Formula	Symmetry	Case	Theory	Remark	Result	experimental value
BTeF	R3m	-	r²SCAN+D3(BJ)	-	softest optical mode frequency at q = 0 (negative if unstable) 188.0 cm-1	-
Cu₄S₃O	I4̄2m	P = 7.5 GPa	PET-MAD-S 1.6 (machine-learned potential)	-	softest optical mode frequency at q = 0 (negative if unstable) 96.84 cm-1	-
WPt2	I4/mmm	-	PET-MAD-S 1.6 (machine-learned potential)	-	softest optical mode frequency at q = 0 (negative if unstable) 104.4 cm-1	-
AgCuAl₂O₄	P6̄m2	-	r2SCAN	-	softest optical mode frequency at q = 0 (negative if unstable) 62.09 cm-1; average lattice thermal conductivity at 300 K 40.59 W/(m·K); κ_L perpendicular to c at 300 K 45.34 W/(m·K); c-axis κ_lat at 300 K 31.08 W/(m·K); mean κ_lat of the monoisotopic crystal at T = 300 K 41.05 W/(m·K)	-
Ag4Si	Cmmm	-	PBEsol	-	softest optical mode frequency at q = 0 (negative if unstable) 77.04 cm-1; e-ph coupling constant 0.412; electron mean free path at 300 K 11.13 nm	-
Fe₂CoPb	F4̄3m	-	r2SCAN	-	softest optical mode frequency at q = 0 (negative if unstable) 153.4 cm-1	-
Se	C2/m	-	r²SCAN+D3(BJ)	-	softest optical mode frequency at q = 0 (negative if unstable) -48.53 cm-1	-
Sr2CuO3	Immm	+2% biaxial strain in the (010) plane, other dimensions held	PBEsol	-	softest optical mode frequency at q = 0 (negative if unstable) 111.8 cm-1	-
LaCuSn	P6₃mc	-	HSE06	doubtful	softest optical mode frequency at q = 0 (negative if unstable) 17.84 cm-1	-
RbHS	P2₁/m	-	PBEsol	-	softest optical mode frequency at q = 0 (negative if unstable) 29.78 cm-1; average high-frequency dielectric constant 2.915; n_∞ (orientational average) 1.707	-
NbZrCN	Pmm2	-	PBEsol	-	softest optical mode frequency at q = 0 (negative if unstable) 167.5 cm-1; e-ph coupling constant 0.308; electron mean free path at 300 K 10.68 nm	-
Cu3Sn	P63/mmc	+3% biaxial strain in the (11-20) plane, other dimensions held	PBEsol	-	softest optical mode frequency at q = 0 (negative if unstable) 80.75 cm-1	-
MgZr₂Si	P4/mmm	-	PET-MAD-S 1.6 (machine-learned potential)	-	softest optical mode frequency at q = 0 (negative if unstable) 172.3 cm-1	-
W2CSi	Imm2	-	PET-MAD-S 1.6 (machine-learned potential)	-	softest optical mode frequency at q = 0 (negative if unstable) 137.0 cm-1	-
Sc₄AlGa₃	Cm	-	PET-OMAD-S (machine-learned potential)	-	softest optical mode frequency at q = 0 (negative if unstable) 13.41 cm-1	-
Sr₂ZrAlO₆	Fm3̄m	-	MACE-MPA-0 (machine-learned potential)	-	softest optical mode frequency at q = 0 (negative if unstable) -46.20 cm-1	-
Zr₂SiN	R3̄m	-	PBEsol	-	softest optical mode frequency at q = 0 (negative if unstable) 137.6 cm-1	-
SrCaAg₂Cu₂Si₄	C222	-	MACE-MPA-0 (machine-learned potential)	-	softest optical mode frequency at q = 0 (negative if unstable) 62.26 cm-1	-
GaAlN₂	R3m	+2% equibiaxial strain in (0001)	PBEsol	-	softest optical mode frequency at q = 0 (negative if unstable) 178.7 cm-1; average lattice thermal conductivity at 300 K 112.0 W/(m·K); κ_L perpendicular to c at 300 K 124.8 W/(m·K); c-axis κ_lat at 300 K 86.42 W/(m·K); mean κ_lat of the monoisotopic crystal at T = 300 K 118.6 W/(m·K)	-
WCr₂	Fd3̄m	-	PBEsol	-	softest optical mode frequency at q = 0 (negative if unstable) 95.27 cm-1	-
TiSSe	Pmn2₁	-	rVV10	-	softest optical mode frequency at q = 0 (negative if unstable) -37.92 cm-1	-
Cu2ZnGeTe4	I-42m	-	PBEsol	-	softest optical mode frequency at q = 0 (negative if unstable) 51.39 cm-1; average lattice thermal conductivity at 300 K 10.47 W/(m·K); κ_L perpendicular to c at 300 K 10.92 W/(m·K); c-axis κ_lat at 300 K 9.562 W/(m·K); mean κ_lat of the monoisotopic crystal at T = 300 K 10.77 W/(m·K)	thermal conductivity = 3.8 W/(m K) (295 K, less the electrons' part, room-temperature lattice conductivity)
LaAu5	P4/mmm	-	PET-OMAD-S (machine-learned potential)	-	softest optical mode frequency at q = 0 (negative if unstable) 44.46 cm-1	-
cubic CsCdCl₃	Pm3̄m	+4.5% (001) biaxial strain, out-of-plane dimension fixed	BLYP	-	softest optical mode frequency at q = 0 (negative if unstable) -36.50 cm-1	-
MgPb₃Sn₂Se₆	P3m1	strained +5.4% in shear between [112̄0] and [11̄00]	PBEsol	-	softest optical mode frequency at q = 0 (negative if unstable) 27.22 cm-1	-
CdTa₂O₆	Imm2	-	MACE-MPA-0 (machine-learned potential)	-	softest optical mode frequency at q = 0 (negative if unstable) 64.12 cm-1	-
Ru₂AlGa	P4/mmm	-	LDA	-	softest optical mode frequency at q = 0 (negative if unstable) 95.83 cm-1	-
BaTe	P6₃/mmc	-	r2SCAN	-	softest optical mode frequency at q = 0 (negative if unstable) 64.86 cm-1; average lattice thermal conductivity at 300 K 3.927 W/(m·K); κ_L perpendicular to c at 300 K 3.378 W/(m·K); c-axis κ_lat at 300 K 5.026 W/(m·K); mean κ_lat of the monoisotopic crystal at T = 300 K 3.997 W/(m·K)	-
KTe	Pbam	-	r2SCAN	-	softest optical mode frequency at q = 0 (negative if unstable) 28.56 cm-1	-
NbGaF₆	P312	-0.8% equibiaxial strain in (0001)	PBEsol	-	softest optical mode frequency at q = 0 (negative if unstable) 10.24 cm-1; average high-frequency dielectric constant 2.540; n_∞ (orientational average) 1.594; signed birefringence (n_ε − n_ω) 0.059	-
Ca₂Pd₃	Immm	-	PET-OMat-S (machine-learned potential)	-	softest optical mode frequency at q = 0 (negative if unstable) 63.82 cm-1	-
AgCdScSe3	Cm	-	PBEsol	-	softest optical mode frequency at q = 0 (negative if unstable) 27.57 cm-1	-